DFT results

crystal	space group	system	method	remark	result	experiment
MgZn4O5	C2/m	-1.5% biaxial strain in the (001) plane	MACE-MPA-0+D3(BJ) (machine-learned potential)	-	average volume per atom 9.7 Å³ per atom	-
Ag4 I2 Se2 Sr1	#123	-	PET-OMat-S (machine-learned potential)	-	heat of formation -0.59 eV atom⁻¹	-
Mn2ZnAl	P4/mmm	-0.8% uniaxial strain along [001]	PBEsol	-	a-axis length 2.714 Å; cell parameter along the c axis 6.918 Å; ρ_calc 6.591 g/cm³; mean nearest-neighbor separation 2.583 Å; distance from manganese to the closest atom in its first coordination shell 2.583 Å; longest Mn–X distance (X = first-shell neighbor) 2.714 Å	-
Cd1 S3 Se1 Zn3	#8	-	PET-MAD-S 1.6 (machine-learned potential)	without LO-TO splitting	highest phonon wavenumber at q = 0 (without LO–TO splitting) 328 cm^-1	-
B2 AlRh	-	cell parameters taken from FeRh	SCAN	doubtful	density of states N(E) averaged over approximately EF ± 0.2 eV 0.226 states/eV per atom; mean Fermi speed 6.050 10⁵ m/s	-
Cu3Se2	P-421m	+2.25% biaxial strain in the (001) plane	PBEsol	-	lattice strain Δd/d0 of the (001) planes -2.739 %	-
Ag1 Bi1 I4	#74	strained +3% in shear between [100] and [001]	r2SCAN	doubtful	electron effective mass m* 0.40 m0	-
O2 Se1 Sr1 W1	#123	-	LDA	-	ρ_calc 7.831 g/cm³; mean nearest-neighbor separation 2.270 Å; a-axis length 3.988 Å; cell parameter along the c axis 5.100 Å; average distance from the W site to its 4 nearest neighbors 1.994 Å	-
Al1 Ga2 N3	#146	-	HSE06@PBE	-	calculated Eg 3.68 eV	Al1 Ga2 N3 (alloy, P63mc): band gap = 4.09 eV (film, photoluminescence peak)
ZrBr4	P2/c	on the lattice of ZrCl4	rev-vdW-DF2	-	hole conductivity effective mass (directional harmonic mean) 0.668 m0	-
Al2 In1 N4 Sc1	#111	-	PBE	-	electron effective mass m* 0.26 m0	-
O6 Sn1 Sr2 Zr1	#83	-	MACE-MPA-0 (machine-learned potential)	-	wavenumber of the lowest-lying optical phonon at the Brillouin zone centre (negative if imaginary) 37.64 cm^-1	-
Nb7 V1	#10	+2.4% strain along the [010] axis, no transverse cell relaxation	GFN1-xTB (tight binding)	-	strain energy per atom 6.258 meV per atom; uniaxial stress σ (positive in tension) 3.563 GPa	-
WTi2VS8	Cmm2	-	r2SCAN	-	a-axis length 8.194 Å; lattice parameter b 8.274 Å; cell parameter along the c axis 6.652 Å; ρ_calc 4.322 g/cm³; mean nearest-neighbor separation 2.333 Å; distance from titanium to the closest atom in its first coordination shell 2.349 Å	-
C1 Li4 O6 Ti1	#5	-	r2SCAN+rVV10	-	average volume per atom 9.8 Å³ per atom	-
NaCl-type SrO	-	-	r2SCAN	without LO-TO splitting	highest phonon wavenumber at q = 0 (without LO–TO splitting) 217 cm^-1	highest zone-centre phonon = 224.2 cm⁻¹ (TO mode)